DFT results

Task: estimate the r2SCAN meta-GGA result for In4SrP [Cmcm].
Answer: atomic volume 28.1 A^3/atom

Task: estimate the r2SCAN+rVV10 result for Ir2La2Br [P-6m2].
Answer: atomic volume 27.0 A^3/atom

Task: estimate the r2SCAN meta-GGA result for sodium orthoborate [P21/c].
Answer: atomic volume 11.8 A^3/atom
Measurements on Na3BO3 (P21/c) find a volume of 12.18 Å³/atom (diffraction).

Task: estimate the r2SCAN meta-GGA result for BePd3 [I-42m].
Answer: atomic volume 13.1 A^3/atom

Q: What does r2SCAN meta-GGA give for MnCoO4 [Cmmm]?
A: The atomic volume is 8.9 A^3/atom.

Q: What does r2SCAN+rVV10 give for CdLu2S4 thiospinel?
A: The atomic volume is 23.9 A^3/atom.
As measured, it has a volume of 23.41 Å³/atom (diffraction).

Q: What does r2SCAN meta-GGA give for Ti3HgO [Pm-3m]?
A: The atomic volume is 14.6 A^3/atom.

Task: estimate the r2SCAN meta-GGA result for LaY2Ni2 [Cmmm].
Answer: atomic volume 23.6 A^3/atom